According to r²SCAN, ordered Ba<sub>0.5</sub>Sr<sub>0.5</sub>NbO<sub>3</sub> [Fm-3m, #225] (+1.5% biaxial strain parallel to (001)) has a density of states within about 0.2 eV of the Fermi energy of 0.262 states/eV per atom, an elastic strain energy of 6.960 meV per atom and a direction-averaged in-plane stress σ<sub>ip</sub> (positive for tension) of 5.424 GPa. According to PBE0@PBE, ordered Ge<sub>0.375</sub>Si<sub>0.625</sub> [Cm, #8] (uniaxially strained by -1.5% along [100]) has a computed minimum direct band gap of 1.932 eV. According to GGA-PBE, ZnGeO3 [R-3] (on the lattice of ZnSnO3) has a minimum optical phonon frequency ω<sub>min</sub> at the Γ point (imaginary modes negative) of 37.83 cm-1. At the GGA-PBEsol level, LaYGa2O6 [R32] (at 15 GPa) shows a conduction-band effective mass of 0.55 m_e. According to MACE-MPA-0 (machine-learned potential), ordered Sn<sub>0.375</sub>Si<sub>0.125</sub>Ge<sub>0.5</sub> [R3, #146] (+2% biaxial strain parallel to (0001)) has an average volume per atom of 25.7 A^3/atom. When PbTiO3 (P4mm) is measured, the volume is 12.68 Å³/atom (298 K, diffraction). At the r²SCAN level, PbTiO<sub>3</sub> [R3m, #160] shows an average volume per atom of 12.5 A^3/atom. At the r2SCAN+rVV10 level, GaB<sub>4</sub>N<sub>5</sub> [R3m, #160] (+2% biaxial strain parallel to (10-10)) shows a conduction-band effective mass of 0.50 m_e. According to MACE-MPA-0 (machine-learned potential), In<sub>4</sub>P<sub>2</sub>NSb [R3m, #160] has a minimum optical phonon frequency ω<sub>min</sub> at the Γ point (imaginary modes negative) of 31.10 cm-1.